First-principles data

HSE06 hybrid DFT gives TiTaZrAl5 (space group P4/mmm) an energy of formation of -0.41 eV per atom.
r2SCAN+rVV10 gives cubic NiZnGaAl (space group F-43m) a volume of 13.1 Å³ per atom.
HSE12s predicts that Zr2B (space group R3m) has a calculated band gap of 0.00 eV.
HISS predicts that hexagonal LuTaP2 (space group P6_3/mmc) has a density of states within about 0.2 eV of the Fermi level of 0.039 states/eV per atom.
WC predicts that rhombohedral ZnSiN2 (space group R-3m) has a hole mass (harmonic mean over directions) of 0.672 m_e.
r2SCAN meta-GGA predicts that orthorhombic VCo5 (space group Cmmm) (remark: doubtful) has an energy of formation of -0.02 eV per atom.
DFT (PBEsol) gives tetragonal TaRhAu2 (space group P4/mmm) (constrained to the TaRhNi2 lattice) a resistivity times mean free path, ρλ (in the basal plane) of 7.529 10⁻¹⁶ Ω m² and a resistivity times mean free path, ρλ (along c) of 7.440 10⁻¹⁶ Ω m².
Measurements on Ti3Ir (Pm-3n) find a volume of 15.71 Å³/atom (diffraction). MACE-MPA-0 (machine-learned potential) gives Ti3Ir (space group Immm) a volume of 15.7 Å³ per atom.
DFT (PBEsol) gives orthorhombic Cd2Zn2SeTe3 (space group Pmm2) (remark: without LO-TO splitting) a top optical phonon of 193 cm⁻¹.
HISS predicts that Sr2Ir2GaSi (space group P4mm) has a density of states within about 0.4 eV of the Fermi level of 0.408 states/eV per atom.
DFT-LDA gives cubic Sc2AlTl (space group Fm-3m) an energy of formation of -0.39 eV per atom.
When TiO2 (phase not stated) is measured, the band gap is 3.05 eV (at T above 800 K). HSE06 hybrid DFT gives baddeleyite-type TiO2 (space group P21/c) a calculated band gap of 3.92 eV.